First-principles data

Experimentally, BaFeO3 (cubic perovskite, Pm-3m) has a saturation moment per atom of 0.7 μB (powder, in a saturating field, magnetisation). Calculations on orthorhombic barium iron oxide BaFeO₃ [Pnnm] with r2SCAN+U yield a total magnetic moment per atom of 0.00 Bohr magnetons per atom.
With r2SCAN+U+rVV10, we obtain for monoclinic manganese tungsten chloride Mn₃W₂Cl₁₂ [C2/m] a total magnetic moment per atom of 0.88 Bohr magnetons per atom.
Calculations on TiMnSn [Cmmm] with DFT-r2SCAN yield a total magnetic moment per atom of 0.82 Bohr magnetons per atom.
With r2SCAN+rVV10, we obtain for trigonal Cs₂GeTeO₆ [P3̄1c] a total magnetic moment per atom of 0.00 Bohr magnetons per atom.